crystal & space group & system & experiment & theory & remark & result \\
\hline
NiAl9 & P4/mmm & (105) surface, spin-unpolarized & - & r2SCAN meta-GGA & - & workfunction 4.2 eV \\
CaPr3Ni4 & P-6m2 & - & - & r2SCAN meta-GGA & - & V/N 25 Å³ per atom \\
Al3V8(BO3)11 & R32 & - & - & HSE06 hybrid DFT & - & calculated bandgap 3.0 eV \\
CsHf3SnBi4 & P6/mmm & spin-orbit: if heavy & - & the Boltzmann equation for a metal (on r²SCAN's electron-phonon coupling, with PBEsol's spin-orbit correction) & - & phonon-limited electrical resistivity at 300 K (r2SCAN, including any spin-orbit correction) 67.30 μΩ·cm; phonon-limited resistivity along the most conductive direction at 300 K 45.43 μΩ·cm; resistivity anisotropy ρ_max/ρ_min 39.52; electronic mean free path ℓ at T = 300 K from r²SCAN, with any spin–orbit coupling correction included 4.3 nm; electron transport relaxation time τtr at 300 K (Drude model, r2SCAN, incl. any SOC correction) 8.7 fs; line resistivity at 8 nm linewidth and 300 K (square cross-section, r2SCAN with any spin-orbit coupling correction) 58.7 μΩ·cm \\
AgCuB2Se4 & I-4 & - & - & r2SCAN meta-GGA & - & magnetic moment per atom 0.0 Bohr magnetons per atom \\
Li2Ca6Sc4O11 & P-3m1 & - & - & r²SCAN, from the optical spectrum & - & conduction-electron plasma energy 2.42 eV \\
TbPoF & P213 & - & - & r2SCAN meta-GGA & 4f moments left out & magnetic moment per atom 0.0 Bohr magnetons per atom \\
PaNbO5 & Pnma & - & - & r2SCAN meta-GGA & - & V/N 14 Å³ per atom \\
ZnNiPtO4 & Imma & temperature: 300, grain: 50 & - & Boltzmann equation in PET-OMat, on a structure that the potential relaxed and DFT didn't & - & isotropic average of the lattice thermal conductivity κl at 300 K from MLP-based BTE calculations 28.42 W/m·K; BTE-calculated κ_latt in the direction of easiest heat flow at 300 K (ML interatomic potential) 39.03 W/m·K; phonon thermal conductivity κph in the direction where it is lowest, from the Boltzmann equation with an ML potential at 300 K 20.40 W/m·K; ratio of κL along the most conductive direction to that along the least conductive at 300 K (Boltzmann transport, ML interatomic potential) 1.91; orientation-averaged phonon thermal conductivity at 300 K excluding phonon-isotope scattering (BTE with MLIP force constants) 29.07 W/m·K; mean ratio of phonon linewidth to phonon frequency at 300 K from the Boltzmann equation with MLIP force constants 0.87 % \\
BiTeI & R-3m & temperature: 300 & BiTeI (P3m1): thermal conductivity 0.86 W/(m K) (in the basal plane, 295 K, less the electrons' part) & r²SCAN+rVV10 & - & κL along the highest-κ direction at 300 K (r2SCAN, BTE) 3.16 W/m·K; isotopically pure average lattice thermal conductivity at 300 K (r2SCAN, BTE) 2.32 W/m·K; four-phonon (4ph) share of scattering among the phonons responsible for heat transport at 300 K from the Peierls–Boltzmann equation in r2SCAN 13.2 %; r2SCAN BTE mean free path Λ50 at 50% thermal conductivity accumulation at 300 K 21.6 nm; lattice thermal conductivity κa at 300 K from r2SCAN BTE calculations 3.16 W/m·K; κph(300 K) parallel to b from the Peierls–Boltzmann equation at the r²SCAN level 3.16 W/m·K \\
Sc3MgRu4 & Im-3m & - & - & r2SCAN meta-GGA & - & enthalpy of formation -0.4 eV/atom \\
BaThP2 & R-3m & - & - & r2SCAN meta-GGA & - & elastic shear modulus 41 GPa; Young's modulus (Y) 101 GPa \\
Na2CuTiO4 & C2/c & - & - & HSE06, on the structure from r²SCAN+U & - & ε∞ 3.89 \\
Ti2MoZn & Fm-3m & - & - & r2SCAN meta-GGA & - & magnetic moment per atom 0.0 Bohr magnetons per atom \\
Li2In4Se4S & P-3m1 & - & - & r²SCAN with independent particles and HSE06's gap, where absorption reaches 1 per μm & 0.34 eV above the gap & absorption onset (α = 1 μm⁻¹) 1.08 eV \\
AgCuAl2S4 & I-42m & - & - & HSE06 hybrid DFT & - & magnetic moment per atom 0.0 Bohr magnetons per atom \\
Ba6Ni5O15 & R32 & temperature: 300 & - & Boltzmann equation in r²SCAN+U & without scattering by spins & average lattice thermal conductivity at 300 K (r2SCAN+U) 2.12 W/m·K; lattice thermal conductivity along the least conductive direction at 300 K (BTE, r2SCAN+U) 1.90 W/m·K; κ_lat anisotropy ratio (max/min) at 300 K from BTE calculations using r2SCAN with a Hubbard U correction 1.34 \\
Sc2CSe & R-3m & - & - & r2SCAN meta-GGA & - & V/N 16 Å³ per atom \\
1T-ZrSe2 & - & - & - & optB86b-vdW & - & V/N 25 Å³ per atom \\
RhPdIn2 & P4/mmm & - & - & r²SCAN+rVV10 & - & magnetic moment per atom 0.0 Bohr magnetons per atom \\
Li7PbBi7ZnCl32 & P-4 & - & - & r²SCAN+rVV10 & - & V/N 24 Å³ per atom \\
Sc4HfN5 & I4/m & - & - & r2SCAN meta-GGA & - & electrical resistivity due to phonon scattering at 300 K in the direction of highest conductivity, calculated with r²SCAN 10.66 μΩ·cm; ratio of the largest to the smallest principal resistivity calculated with r2SCAN 1.05; electrical resistivity due to phonon scattering at 77 K, calculated with Ziman's formula and the r2SCAN functional 0.39 μΩ·cm; relative temperature coefficient of the electron-phonon resistivity, d(ln ρ)/dT, at 300 K 0.538 % per K; Drude momentum relaxation time at T = 300 K calculated with r²SCAN 21.1 fs; ħω_p (r²SCAN) 4.59 eV \\
Ba3GaTe4I & I4/mcm & gap: HSE06, wavelength: 248, period: 100, width: 30, height: 150 & - & r²SCAN with the gap of HSE06, with independent particles & - & film n at 248 nm 3.16; film k at 248 nm 1.99 \\
In2Ti9N8 & P-3m1 & spin-orbit: if heavy & - & linear response in r²SCAN & - & λep (r2SCAN, with any SOC correction) 0.67 \\
BaNbF7 & P2_1/m & - & - & r²SCAN+rVV10 & - & magnetic moment per atom 0.0 Bohr magnetons per atom \\
CaGeN2 & P2_12_12_1 & - & - & r2SCAN meta-GGA & - & V/N 13 Å³ per atom \\
LiInSeS & P3m1 & - & - & r2SCAN meta-GGA & - & calculated Eg^dir 2.15 eV \\
Li6C3Br2 & I4/mmm & - & - & HSE06 hybrid DFT & - & enthalpy of formation -0.6 eV/atom \\
Sc4TaV3Ir8Sb8 & P-4 & - & - & r2SCAN meta-GGA & - & K0 162 GPa \\
K2MgSiTe4 & I-42m & - & - & r²SCAN+rVV10 & - & calculated bandgap 1.6 eV \\
CuRhO2 & P6_3/mmc & - & - & Boltzmann equation in r²SCAN+U & - & coherence fraction κC/κL at 300 K (r2SCAN+U, BTE) 1.61 %; κ_lat anisotropy ratio (max/min) at 300 K from BTE calculations using r2SCAN with a Hubbard U correction 1.21; lattice thermal conductivity along the least conductive direction at 300 K (BTE, r2SCAN+U) 62.26 W/m·K; average phonon linewidth-to-frequency ratio at 300 K from the Boltzmann transport equation with r2SCAN+U 0.66 %; average lattice thermal conductivity at 300 K (r2SCAN+U) 71.1 W/m·K \\
GaAl2As3 & Imm2 & temperature: 300 & - & Boltzmann equation in PET-MAD, on a structure that the potential relaxed and DFT didn't & - & coherence fraction κC/κL at 300 K (MLIP, BTE) 0.24 %; relative contribution of four-phonon processes to the scattering of heat-carrying modes at 300 K, from the Boltzmann transport equation with a machine-learned potential 10.7 %; phonon mean free path at 50% cumulative lattice thermal conductivity at 300 K (BTE, machine-learning potential) 289.7 nm; aa component of the lattice thermal conductivity tensor at 300 K (phonon Boltzmann equation, ML interatomic potential) 44.41 W/m·K; b-axis lattice thermal conductivity at 300 K (machine-learned interatomic potential, phonon BTE) 39.39 W/m·K; phonon thermal conductivity along the c axis at 300 K from the BTE with an ML potential 40.59 W/m·K \\